Computed values

At the PET-MAD-S 1.6 (machine-learned potential) level, orthorhombic TaWN₂ (space group Imm2) shows a volume of 10 Å³/atom. At the PET-OMAD-S (machine-learned potential) level, tetragonal ordered Al₀.₅Ga₀.₅Sb (space group P-4m2) shows a volume of 29 Å³/atom. At the PET-MAD-S 1.6 (machine-learned potential) level, monoclinic TaHf₃Si₃Ge (space group Pm) shows a lowest optical phonon at the zone centre (negative if imaginary) of 98.44 cm⁻¹. At the GW (G0W0 from PBE) level, orthorhombic ordered Si₀.₅Ge₀.₅ (space group Pmma) shows a theoretical band gap of 0.8 eV. In the lab, Si0.5Ge0.5 (alloy, amorphous) shows an optical gap of 1.43 eV (film, hydrogenated a-Si,Ge:H, about 50 at.% Ge, magnetron sputtered, Tauc plot). At the DFT (PBEsol) level, Cu3Au-type PtCu₃ shows a volume of 12 Å³/atom. According to DFT (PBEsol), B11 ZrAg has a formation energy of -0.2 eV/atom. According to PET-MAD-S 1.6+D3(BJ) (machine-learned potential), trigonal Ga₄TeSe₂S (space group P3m1) has a formation energy of -0.6 eV/atom. According to rSCAN, a 2D sheet of tin monoxide (+4% uniaxial strain along a shortest lattice vector) has an ionization potential of 5.7 eV. At the DFT (PBEsol) level, cubic titanium nitride (space group Fm-3m) (on the lattice of ZrN) shows an elastic constant C44 of 128.6 GPa, a Poisson's ratio (Hill average) of 0.129, a longitudinal speed of sound in a polycrystal of 6.843 km/s, a transverse speed of sound in a polycrystal of 4.465 km/s and an elastic Debye temperature of 640.2 K. Experiment gives unstrained TiN (B1, Fm-3m) a Debye temperature of 636 K (calorimetric, computed per mole of metal atoms only, low-temperature specific heat). Experiment gives unstrained TiN (cubic, Fm-3m) a Poisson's ratio of 0.19. At the DFT (PBEsol) level, hexagonal InNbC₂ (space group P6₃mc) (-4.5% biaxial strain in the (0001) plane) shows a theoretical band gap of 0.3 eV. At the PET-OMAD-S (machine-learned potential) level, TiNbGe4 (space group Amm2) shows a formation energy of -0.4 eV/atom. According to PBEsol+SOC, rock-salt tin monosulfide (space group Fm-3m) has a theoretical band gap of 0.2 eV. In the lab, SnS (orthorhombic (GeS-type, Pnma)) shows a band gap of 1.16 eV (single crystal, 20 K, x-polarised optical absorption). According to BLYP, rhombohedral ordered ZrS₁.₇₅Se₀.₂₅ (space group R3m) has a hole mass (harmonic mean over directions) of 0.560 m_e. At the DFT (PBEsol) level, NiCu8Sb3 (space group I-4m2) (+1% uniaxial strain along [001]) shows a mean transverse strain of -0.342 %. According to HSE06 hybrid DFT, a 2D sheet of HfSSe (remark: doubtful) has an electron affinity of 4.8 eV. At the PET-OMat-S (machine-learned potential) level, orthorhombic Ba₂TiSnO₆ (space group Pmm2) (+0.5% biaxial strain in the (010) plane) shows an energy relative to the unstrained cell of 0.476 meV/atom and a mean in-plane stress, positive in tension of 1.081 GPa.